ZnTe [F-43m]
functional: PET-OMAD-S (machine-learned potential)
volume: 28 Å³/atom
measured: volume 28.22 Å³/atom (diffraction)

Au (gold) [#139]
functional: DFT-PBE
volume: 18 Å³/atom
measured: Au (Fm-3m): volume 16.96 Å³/atom (diffraction)